Task: estimate the DFT (PBE) result for L12 ScAl3 in Pm-3m.
Answer: mean atomic volume 17.3 A^3/atom

Q: What does DFT (PBEsol) give for niobium nitride (NbN) in P63mc?
A: The mean atomic volume is 12.9 A^3/atom.
Experiment gives NbN (Fm-3m) a volume of 10.57 Å³/atom (diffraction).

Q: What does PET-OMAD-S (machine-learned potential) give for hcp Hf in P63/mmc (at p = 4.5 GPa)?
A: The mean atomic volume is 20.8 A^3/atom.
Measurements on Hf (P63/mmc) at ambient pressure find a volume of 22.35 Å³/atom (diffraction).

Q: What does DFT (PBEsol) give for HfTaSi in Ima2?
A: The mean atomic volume is 16.9 A^3/atom.

Q: What does PBE+D3(BJ) give for cristobalite-type BPO4 in I-4?
A: The mean atomic volume is 10.5 A^3/atom.
In experiments on it, the volume is 10.38 Å³/atom (diffraction).

Task: estimate the SevenNet-0+D3(BJ) (machine-learned potential) result for BN in F-43m.
Answer: mean atomic volume 5.8 A^3/atom
When it is measured, the volume is 5.91 Å³/atom (diffraction).

Q: What does r2SCAN meta-GGA give for hafnium zirconium niobium nitride (HfZr2NbN4) in P-6m2?
A: The mean atomic volume is 11.6 A^3/atom.

Task: estimate the DFT-LDA result for KO3Cl phase II in R3m.
Answer: mean atomic volume 14.7 A^3/atom
In experiments on KO3Cl (P21/m), the volume is 17.05 Å³/atom (diffraction).

Q: What does DFT-LDA give for Nb2HfCN2 in I4/mmm?
A: The mean atomic volume is 10.8 A^3/atom.

Q: What does EAM (force field) give for PtCu in P-6m2?
A: The mean atomic volume is 12.7 A^3/atom.

Q: What does PBE+D4 give for Al in Fm-3m (+0.75% biaxial strain in the (001) plane) (remark: doubtful: the k-mesh, or the interpolation on it, may be too coarse)?
A: The mean atomic volume is 16.0 A^3/atom.
In experiments on unstrained Al (Fm-3m), the volume is 16.41 Å³/atom (diffraction).

Task: estimate the DFT (PBEsol) result for Nb3ZrN4 in P-6m2.
Answer: mean atomic volume 10.7 A^3/atom

Task: estimate the PET-OMat-S (machine-learned potential) result for RuTi2C2N in P-3m1.
Answer: mean atomic volume 9.9 A^3/atom

Task: estimate the PET-OMat-S (machine-learned potential) result for TiRuCN in P3m1.
Answer: mean atomic volume 10.2 A^3/atom

Q: What does MS2 give for sphalerite (ZnS)?
A: The mean atomic volume is 19.6 A^3/atom.
Experiment gives it a volume of 19.09 Å³/atom (diffraction).

Task: estimate the DFT (PBEsol) result for hawleyite (CdS) (at p = 4 GPa).
Answer: mean atomic volume 23.3 A^3/atom
In experiments on CdS (F-43m) at ambient pressure, the volume is 24.81 Å³/atom (diffraction).

Q: What does DFT-LDA give for Ca2SeO in P4/mmm?
A: The mean atomic volume is 19.4 A^3/atom.

Q: What does PET-OMAD-S (machine-learned potential) give for α-MoB2 in P6/mmm?
A: The mean atomic volume is 8.6 A^3/atom.
Experimentally, MoB2 (P6/mmm) has a volume of 8.27 Å³/atom (diffraction).

Q: What does DFT (PBE) give for LaIrSi3 in I4mm (-2% biaxial strain in the (001) plane)?
A: The mean atomic volume is 17.8 A^3/atom.
In experiments on unstrained LaIrSi3 (I4mm), the volume is 18.04 Å³/atom (diffraction).

Q: What does DFT (PBEsol) give for K2NiF4-type Ba2SnO4?
A: The mean atomic volume is 16.2 A^3/atom.
Measurements on it find a volume of 16.17 Å³/atom (diffraction).

Q: What does DFT (PBE) give for Na2HCl in P4/mmm?
A: The mean atomic volume is 20.1 A^3/atom.

Q: What does PET-OMat-S (machine-learned potential) give for sphalerite-type CdTe (uniaxial strain ε = +3% along [001])?
A: The mean atomic volume is 36.6 A^3/atom.
In experiments on unstrained CdTe (F-43m), the volume is 34.01 Å³/atom (diffraction).

Task: estimate the DFT-LDA result for pyrite FeS2.
Answer: mean atomic volume 12.3 A^3/atom
Experiment gives it a volume of 13.25 Å³/atom (295 K, diffraction).

Task: estimate the DFT (PBEsol) result for gallium aluminum arsenide (GaAlAs2) in R-3m.
Answer: mean atomic volume 18.5 A^3/atom